Simulation summary

Task: estimate the r²SCAN result for ZrMo₂N₃ (Cmc2₁, no. 36).
Answer: lattice constant a 2.972 Å, cell length b 15.14 Å, unit-cell edge length c 5.757 Å, crystallographic density D_x 8.335 g/cm³, average nearest-neighbour interatomic distance 2.176 Å and mean bond length at the Mo site for 6-fold coordination 2.226 Å

Task: estimate the GGA-PBEsol result for Sn₃Ge₃N₈ (Imm2, no. 44).
Answer: lattice constant a 6.104 Å, cell length b 6.161 Å and unit-cell edge length c 8.644 Å

Q: What does DFT-LDA give for S substituting for Se (next to 2 Sc and 2 Zr) in Sc2ZrAs2Se2 (Pmmm) (1 in 8)?
A: The lattice constant a is 5.293 Å, the cell length b is 5.287 Å, the unit-cell edge length c is 5.301 Å, the average distance from the dopant site to its 4 nearest neighbors is 2.576 Å and the lattice volume change on a per-atom basis is -0.736 %.

Task: estimate the rev-vdW-DF2 result for substitutional vanadium on the Mo site in WMoSeTe₃ (P3m1, no. 156) (1 in 4).
Answer: lattice constant a 3.490 Å, unit-cell edge length c 13.63 Å, average distance from the dopant site to its 6 nearest neighbors 2.604 Å and lattice volume change on a per-atom basis -0.613 %

Task: estimate the GGA-PBE result for Ga₂Al₃Sb₅ (Cm, no. 8).
Answer: lattice constant a 14.60 Å, cell length b 4.408 Å and unit-cell edge length c 10.78 Å

Q: What does r²SCAN give for MgCdS₂ (I4̄2d, no. 122)?
A: The lattice constant a is 5.764 Å and the unit-cell edge length c is 11.54 Å.

Q: What does r²SCAN give for Mg₂Cd₃Te₅ (Cm, no. 8)?
A: The lattice constant a is 7.995 Å, the cell length b is 4.616 Å and the unit-cell edge length c is 18.98 Å.

As measured, LaAlSi (I41md) has a = 4.308, c = 14.662 Å (body-centered tetragonal, LaPtGe-type, powder x-ray diffraction).
Q: What does GGA-PBEsol give for LaAlSi (I4₁md, no. 109)?
A: The lattice constant a is 4.275 Å and the unit-cell edge length c is 14.60 Å.

Q: What does GGA-PBE give for I substituting for S in a sheet of GaS (1 in 18)?
A: The lattice constant a is 3.691 Å, the vertical distance between the top and bottom atoms is 4.958 Å, the average distance from the dopant site to its 3 nearest neighbors is 2.826 Å and the relative change in area per atom is 2.527 %.

Task: estimate the GGA-PBEsol result for the In_Sn defect in L21 Ni₂MnSn (25% In).
Answer: lattice constant a 5.963 Å, average distance from the dopant site to its 8 nearest neighbors 2.599 Å and lattice volume change on a per-atom basis 0.050 %

Q: What does GGA-PBEsol give for GaAlS₃ (R3̄, no. 148)?
A: The lattice constant a is 6.075 Å, the unit-cell edge length c is 16.44 Å, the crystallographic density D_x is 3.658 g/cm³, the average nearest-neighbour interatomic distance is 2.373 Å and the mean bond length at the Al site for 6-fold coordination is 2.404 Å.

Task: estimate the GGA-PBE result for substitutional vanadium on the Hf site in HfZrTi₂N₄ (Cmmm, no. 65) (1 in 4).
Answer: lattice constant a 6.250 Å, cell length b 8.791 Å, unit-cell edge length c 3.118 Å, average distance from the dopant site to its 6 nearest neighbors 2.151 Å and lattice volume change on a per-atom basis -1.704 %